1. BiO4Ta in No. 65: LAK (remark: doubtful: it includes the strain energy of another functional's geometry) formation enthalpy -2.34 eV per atom
2. CuS2 in Pnnm: r2SCAN+D3(BJ) (remark: doubtful: it includes the strain energy of another functional's geometry) formation enthalpy -0.28 eV per atom
3. SV in No. 187: LDA formation enthalpy -1.19 eV per atom [experimental value: SV (phase not stated): formation enthalpy = -45 kcal/mol (298 K)]
4. PbS2Zn in No. 166: GGA-PBE formation enthalpy -0.46 eV per atom
5. BGaP2 in No. 187: rVV10 formation enthalpy 0.45 eV per atom
6. AlGa3In2P6 in No. 8: r2SCAN+D3(BJ) (remark: doubtful: it includes the strain energy of another functional's geometry) formation enthalpy -0.21 eV per atom
7. CeMg2Si2-type As2BaPd2: GGA-PBE formation enthalpy -0.77 eV per atom
8. MoSeTe in No. 164: PET-OMat-S (machine-learned potential) (remark: doubtful: it includes the strain energy of another functional's geometry) formation enthalpy -0.43 eV per atom
9. PbSeTeZn in No. 160: GGA-PBE (remark: doubtful: it includes the strain energy of another functional's geometry) formation enthalpy -0.32 eV per atom
10. ordered IrSi0.25Ge0.75 in No. 6: PET-OMat-S (machine-learned potential) formation enthalpy -0.41 eV per atom
11. AlInLaO6Sc in No. 82: SevenNet-l3i5 (machine-learned potential) formation enthalpy -2.78 eV per atom
12. Al6TaW in No. 123: PET-OMAD-S (machine-learned potential) formation enthalpy -0.22 eV per atom
13. CrReO6 in P4mm: GGA-PBEsol (remark: doubtful) formation enthalpy -1.58 eV per atom
14. F7Hg2MnNa in No. 74: PBE+U formation enthalpy -2.22 eV per atom
15. CHgOSn in No. 160: r2SCAN+D3(BJ) (remark: doubtful: it includes the strain energy of another functional's geometry) formation enthalpy 0.03 eV per atom
16. cubic BaTiO3 in Pm-3m: GGA-PBE formation enthalpy -3.06 eV per atom [experimental value: BaTiO3 (P4mm): formation enthalpy = -1660 kJ/mol (298 K, Barin's thermochemical tables)]
17. Li8TaO6 in R-3: LDA (remark: doubtful: it includes the strain energy of another functional's geometry) formation enthalpy -2.24 eV per atom
18. AgCoTe4 in No. 10: LDA (remark: doubtful: it includes the strain energy of another functional's geometry) formation enthalpy -0.06 eV per atom
19. O6PbSnSrTi in No. 99: SevenNet-l3i5+D3(BJ) (machine-learned potential) formation enthalpy -2.34 eV per atom
20. Ga2Al2N3Sb in Pm: SCAN (remark: doubtful: it includes the strain energy of another functional's geometry) formation enthalpy -0.53 eV per atom
21. tetradymite-type Sb2SeTe2 in No. 166: PBE+D3(BJ)+SOC (remark: doubtful: it includes the strain energy of another functional's geometry) formation enthalpy -0.20 eV per atom
22. SSeTi, nanosheet: GGA-PBE formation enthalpy -1.22 eV per atom
23. SSeZr in No. 156: PBE+D3(BJ) formation enthalpy -1.51 eV per atom
24. Cr2N3Nb in No. 71: vdW-DF-cx formation enthalpy -1.02 eV per atom
25. C2GaMn6Pb in No. 123: WC (remark: doubtful: it includes the strain energy of another functional's geometry) formation enthalpy 0.01 eV per atom
26. AgInO8W2 in No. 3: WC (remark: doubtful: it includes the strain energy of another functional's geometry) formation enthalpy -1.80 eV per atom
27. CaS2Sn in No. 166: SevenNet-0 (machine-learned potential) formation enthalpy -1.21 eV per atom
28. CsInNb2O7 in No. 123: MACE-MPA-0 (machine-learned potential) formation enthalpy -2.24 eV per atom
29. zinc-blende Si0.5Ge0.5: revPBE (remark: doubtful: it includes the strain energy of another functional's geometry) formation enthalpy 0.04 eV per atom
30. CLi4O6Zr in No. 5: r²SCAN formation enthalpy -2.35 eV per atom
31. O4TaTi in No. 31: vdW-DF formation enthalpy -3.09 eV per atom
32. HgMg3S2Se2 in Pmm2: LDA (remark: doubtful: it includes the strain energy of another functional's geometry) formation enthalpy -1.08 eV per atom